Q: What does r2SCAN meta-GGA give for the (11-20) facet of In₃VO₆ [R-3]?
A: The E_vac − E_VBM is 4.39 eV.

Q: What does r2SCAN meta-GGA give for Hf₂Ge [I4/mcm]?
A: The elongation ratio of the Wulff shape is 1, the flatness of the Wulff construction is 1.06, the weighted surface energy of the Wulff shape is 2.093 J/m^2, the ΔEf (5 nm particle) is -0.403 eV atom⁻¹ and the Wulff crystal sphericity is 0.96.

Task: estimate the r2SCAN meta-GGA result for PrMg3Ni [Cmmm].
Answer: bulk modulus B 50 GPa

Task: estimate the r2SCAN meta-GGA result for Sc3In2Te6 [C2/m].
Answer: weighted surface energy of the Wulff shape 0.22 J/m^2, dominant facet family's share of the equilibrium crystal shape (ECS) area 52 %, flatness of the Wulff construction 2.601, elongation ratio of the Wulff shape 1.05, Wulff crystal sphericity 0.75 and ΔEf (5 nm particle) -1.002 eV atom⁻¹

Q: What does r2SCAN meta-GGA give for the (111) facet of Ga₁₆AsN₁₅ [Im-3m]?
A: The specific surface energy is 0.44 J/m^2.

Task: estimate the r2SCAN meta-GGA result for Zr₂ON₂ [C2/m].
Answer: mean atomic volume 12.2 Å³ per atom

Task: estimate the r²SCANh result for Cd15ReO8Te8 [C2].
Answer: mass per unit volume 6.64 g/cc and formation energy ΔEcp relative to the most competing phases 239 meV per atom

Q: What does the study of a defect (r²SCAN, against HSE06's band edges) give for a Pᵢ center in wurtz-stannite Cu₂CdSiS₄?
A: The energy of formation of the defect with the Fermi energy at the gap centre, in the growth limit that favours it is 2.55 eV and the formation energy of the interstitial with the Fermi level at midgap, referenced to the pure element is 2.45 eV.

Q: What does r2SCAN meta-GGA give for NiOsSb4 [P21/c]?
A: The modulus of rigidity (G) is 66 GPa and the elastic modulus is 164 GPa.

Q: What does r2SCAN meta-GGA give for TmRuP [P-62m] (species: N2)?
A: The exothermicity of the N₂ uptake reaction is 5.22 eV per molecule and the first-step N₂ uptake by mass is 1.7 %.

Task: estimate the HSE06 hybrid DFT result for Zn2GeAs4 [Pnma].
Answer: theoretical minimum direct band gap 1.33 eV

Q: What does r2SCAN meta-GGA give for the (011) surface of HfTa2C2 [Immm]?
A: The workfunction is 3.91 eV.

Q: What does r2SCAN meta-GGA give for Ag₂BeGeS₄ [I-4]?
A: The formation energy is -0.53 eV atom⁻¹.

Q: What does HSE06 hybrid DFT give for Ba₃Ta₂O₈ [I4₁/a]?
A: The theoretical minimum direct band gap is 5.51 eV, the theoretical band gap with SOC is 5.47 eV, the mass per unit volume is 7.22 g/cc and the formation energy ΔEcp relative to the most competing phases is 111 meV per atom.

Q: What does r2SCAN meta-GGA give for MnFe2Ga3 [Cmmm] (no spin)?
A: The mean atomic volume is 11.8 Å³ per atom.

Q: What does DFT (PBEsol) give for PtGe₆₄ [R-3m]?
A: The mean atomic volume is 22.8 Å³ per atom.

Q: What does HSE06 hybrid DFT give for BaCdAsF [P4/nmm]?
A: The theoretical minimum direct band gap is 1.65 eV and the theoretical band gap with SOC is 1.54 eV.

Q: What does r2SCAN meta-GGA give for Cu₂MgSiSeS₃ [Pmn2₁]?
A: The bulk modulus B is 76 GPa.

Q: What does r²SCAN+rVV10 give for the (230) facet of Ag₂HgSiSeS₃ [Pc] (remark: perhaps lowered by a distortion)?
A: The specific surface energy is 0.37 J/m^2.

Task: estimate the HSEsol result for β-bismuth oxide.
Answer: mean atomic volume 16.6 Å³ per atom
When Bi2O3 (P-421c) is measured, the volume is 16.88 Å³/atom (diffraction).

Q: What does r²SCAN+rVV10 give for CsCl-type ScPt?
A: The mass per unit volume is 11.37 g/cc, the formation energy ΔEcp relative to the most competing phases is 12 meV per atom, the cohesive energy (E_coh) is 6.45 eV atom⁻¹ and the density of states at the Fermi level is 0.54 per eV per atom.

Task: estimate the r2SCAN meta-GGA result for SmPt₃Cu₂ [P6/mmm].
Answer: modulus of rigidity (G) 74 GPa and elastic modulus 195 GPa

Task: estimate the r²SCAN+U+rVV10 result for the (0001) surface of Ni3Si2O5(OH)4 [P31m] (remark: may be polar).
Answer: specific surface energy 0.50 J/m^2

Q: What does r2SCAN meta-GGA give for the (0001) surface of PbTiS2 [R-3m]?
A: The specific surface energy is 0.33 J/m^2.

Q: What does RPBE give for the (111) facet of PtGaSn [F-43m]?
A: The DFT (RPBE) adsorption energy for H* is -0.05 eV, the *OH adsorption energy ΔE from RPBE is 0.07 eV and the RPBE adsorption energy of H relative to that of OH is -0.12 eV.

Task: estimate the r²SCAN+rVV10 result for the (101) facet of La₂C₂Te [C2/c].
Answer: specific surface energy 0.70 J/m^2

Task: estimate the r2SCAN meta-GGA result for CsCuZrSe₃ [Cmcm].
Answer: mass per unit volume 5.37 g/cc, formation energy ΔEcp relative to the most competing phases -76 meV per atom and cohesive energy (E_coh) 4.32 eV atom⁻¹

Task: estimate the r2SCAN meta-GGA result for orthorhombic bismuth metasilicate [Cmc2₁] (remark: no self-trapped carrier was found).
Answer: electron self-trapping energy 0.00 eV and energy gain from electron self-localization on a metal or metalloid atom 0.00 eV

Q: What does r2SCAN meta-GGA give for the (111) facet of TiW [Fd-3m]?
A: The specific surface energy is 2.48 J/m^2.

Q: What does HSE06 hybrid DFT give for calcium peroxide (CaO₂) [I4/mmm]?
A: The magnetic moment per atom is 0.00 μ_B/atom.

Task: estimate the r2SCAN meta-GGA result for LiMgN [Pnma].
Answer: formation energy -0.78 eV atom⁻¹

Q: What does r2SCAN meta-GGA give for Ta₃Au₂N [P4₁32]?
A: The elongation ratio of the Wulff shape is 1, the flatness of the Wulff construction is 1, the weighted surface energy of the Wulff shape is 2.19 J/m^2, the ΔEf (5 nm particle) is -0.288 eV atom⁻¹ and the Wulff crystal sphericity is 0.98.